First-principles data

Task: estimate the DFT (PBEsol) result for Ti5Ni3 in Im-3m.
Answer: average volume per atom 14 Å3/atom

Task: estimate the rigid-ion Morse (force field) result for ilmenite-type nickel titanium trioxide (at p = 12 GPa).
Answer: average volume per atom 10 Å3/atom
As measured, NiTiO3 (R-3) at ambient pressure has a volume of 10.11 Å³/atom (diffraction).

Q: What does r2SCAN+D3(BJ) give for Ta2WSnS8 in Cm (at 4 GPa)?
A: The average volume per atom is 19 Å3/atom.

Task: estimate the DFT (PBEsol) result for rutile SnO2 in P42/mnm.
Answer: average volume per atom 12 Å3/atom
Experimentally, SnO2 (P42/mnm) has a volume of 11.92 Å³/atom (diffraction).

Task: estimate the PET-OMat-S (machine-learned potential) result for Y2ScZn6Al6 in Fmmm (-2.4% uniaxial strain along [001]).
Answer: average volume per atom 18 Å3/atom

Q: What does DFT (PBEsol) give for Sc3InN4 in Pm-3m (+1% (001) biaxial strain)?
A: The average volume per atom is 12 Å3/atom.

Q: What does HSE03 give for MoCo4Al5 in P4/mmm (-1.2% biaxial strain in the (001) plane)?
A: The average volume per atom is 12 Å3/atom.

Q: What does HSE06 hybrid DFT give for Ta3Pb in I-42m (-1.5% (110) biaxial strain)?
A: The average volume per atom is 20 Å3/atom.